| formula | space group | case | method | remark | result | experiment |
|---|---|---|---|---|---|---|
| Cd2HgTe3 | P3m1 | - | DFT-PBEsol | - | elastic constant C44 11.80 GPa; Poisson's ratio (Hill) 0.352; vL (polycrystal) 3.026 km s⁻¹; polycrystalline transverse sound velocity 1.444 km s⁻¹; elastic Debye temperature θD 148.8 K | - |
| LaZr2Sn | Cmcm | - | MACE-MPA-0 (machine-learned potential) | - | ΔEf -0.47 eV atom⁻¹ | - |
| TiV₂N | P4/nmm | - | DFT-PBEsol | - | density of states within about 0.2 eV of the Fermi energy 0.743 states/eV per atom; Voigt–Reuss–Hill shear modulus 87.96 GPa; aggregate Young's modulus Y (VRH) 234.0 GPa; elastic constant C11 363.6 GPa; elastic constant C12 181.4 GPa; elastic constant C13 149.0 GPa | - |
| lanthanum monobismuthide | P4/mmm | - | DFT-r2SCAN | doubtful | density of states within about 0.2 eV of the Fermi energy 0.395 states/eV per atom; average Fermi velocity 3.555 10⁵ m/s | - |
| Pb₂SnZnS₄ | Pm | pressurized to 2 GPa | DFT-HSE06 | - | calculated band-gap energy 1.57 eV | - |
| Cs₃Cu₂Cl₃IBr | I4̄m2 | - | DFT-r2SCAN | - | ΔEf -1.46 eV atom⁻¹ | - |
| Y2TaNbSi2 | P-4m2 | - | DFT-PBEsol | - | calculated band-gap energy 0.00 eV | - |
| NiAuAgSn₂ | P3m1 | - | DFT-PBEsol | - | V/N 18.9 A^3/atom | - |
| CsAg2PS4 | I-42m | - | PET-OMat-S (machine-learned potential) | - | ΔEf -0.47 eV atom⁻¹ | - |
| AlSiSb | P-3m1 | - | DFT-r2SCAN | - | calculated band-gap energy 0.00 eV | - |
| ordered PbS₀.₄Se₀.₂Te₀.₄ | I4mm | - | GW (G0W0@r²SCAN) | - | optical reflectivity at a wavelength of 589 nm 47.91 %; index of refraction n for 589 nm light 5.030; optical constant k at λ = 589 nm 1.505; index of refraction n for 193 nm light 1.106; optical constant k at λ = 193 nm 1.677 | - |
| NbMoCo3Al3 | Pmm2 | - | DFT-PBEsol | - | ΔEf -0.16 eV atom⁻¹ | - |
| ordered RbO₄I₀.₅Br₀.₅ | I4̄m2 | pressurized to 5 GPa | DFT-HSE06 | - | V/N 16.8 A^3/atom | - |
| ordered Hg₀.₃₇₅Mg₀.₆₂₅S₀.₈₇₅Se₀.₁₂₅ | P3m1 | - | DFT-r2SCAN | doubtful | calculated band-gap energy 0.94 eV | - |
| Freon 12 | Fdd2 | pressurized to 2 GPa | HSE06+D3 | - | V/N 17.3 A^3/atom | - |
| Hf2InTe4 | P2/m | - | HISS | - | density of states within about 0.2 eV of the Fermi energy 0.323 states/eV per atom | - |
| C2H6Br2SSe | P21/c | at 1 GPa | HSE06+D3(BJ) | - | V/N 13.7 A^3/atom | C2H6Br2SSe (P21/c) at ambient pressure: volume 14.88 Å³/atom (100 K, diffraction) |
| Pt₄NiHg | P4/mmm | - | DFT (LDA) | doubtful | degree of spin polarisation around EF -9.38 % | - |
| low-temperature monoclinic BaBiO3 | P21/c | +2% biaxial strain in the (001) plane | DFT-r2SCAN | - | strain-induced change in total energy 8.846 meV per atom; mean biaxial stress (tension positive) 4.468 GPa | - |
| Ca₅PdAg₄ | P4/mmm | +0.5% [100] uniaxial strain | DFT-r2SCAN | - | unit-cell edge length c 18.31 Å; volumetric mass density 5.036 g/cc; average distance from each atom to its closest neighbor 3.149 Å; minimum distance from Pd to its nearest neighbors 3.078 Å; longest Pd bond length in the first coordination shell 3.078 Å; mean ε_trans -0.166 % | - |
| 3R-indium(II) selenide | - | -1% [11̄00] uniaxial strain | PET-OMAD-S+D3(BJ) (machine-learned potential) | - | V/N 27.2 A^3/atom | - |
| moly disulfide | R3̄m | - | PBEsol+DMFT | - | maximum long-time d-shell magnetic moment in the paramagnetic phase 0.097 Bohr magnetons; largest instantaneous d-shell magnetic moment 1.765 Bohr magnetons; quasiparticle mass enhancement factor m*/mb 1.081 | - |
| C₄H₆N₄O₃S₂ | P1̄ | pressurized to 1 GPa | HSE06+D3 | doubtful | hole effective mass mh* harmonically averaged over directions 6.508 m₀ | - |
| ZrPtS₄ | P2/m | -0.5% [001] uniaxial strain | TPSSh | - | calculated band-gap energy 1.27 eV | - |
| MgLa₂Cu₃Al₄ | P4̄m2 | - | DFT-r2SCAN | - | Voigt–Reuss–Hill shear modulus 38.43 GPa; aggregate Young's modulus Y (VRH) 99.07 GPa; elastic constant C11 124.8 GPa; elastic constant C12 48.46 GPa; elastic constant C13 63.41 GPa; elastic constant C33 104.2 GPa | - |
| Fe3Co2 | C2/c | - | HSEsol | - | calculated band-gap energy 0.00 eV | - |
| MgMoF₆ | Fm3̄m | - | DFT-PBEsol | - | density of states within about 0.2 eV of the Fermi energy 0.861 states/eV per atom; degree of spin polarisation around EF 100 %; largest single-site spin moment (m_max) 1.689 Bohr magnetons | - |
| HfMnGaC | P6̄m2 | - | DFT-PBEsol | - | net magnetization 0.32 μ_B/atom | - |
| AgCu2Al4 | Cmmm | - | WC | - | density of states within about 0.2 eV of the Fermi energy 0.300 states/eV per atom | - |
| CuCd₂GaS₄ | I4̄2m | -1% [001] uniaxial strain | DFT-r2SCAN | - | hole effective mass mh* harmonically averaged over directions 0.696 m₀; strain-induced change in total energy 0.301 meV per atom; applied uniaxial stress (σ > 0 for tension) -0.434 GPa | - |
| TaCo | Pm-3m | - | mBEEF | not the ground state | calculated band-gap energy 0.00 eV | - |
| hafnium indium carbide MAX phase | - | - | OFR2 | - | ΔEf -0.84 eV atom⁻¹ | - |